At the DD-r2SCANH level, Cs4H4S2TeSe [No. 8] shows a theoretical electronic band gap of 5.22 eV.
At the PBEsol+SOC level, FeAu3 [I4/mmm] shows an electronic density of states near the Fermi level (within about 0.2 eV) of 1.014 states/eV per atom, a largest on-site spin moment of 3.105 μB and a maximum on-site orbital magnetic moment (absolute value) of 0.041 μB. As measured, FeAu3 (alloy, Fm-3m) has an ordered moment of 3 μB (for Fe, SQUID magnetometry).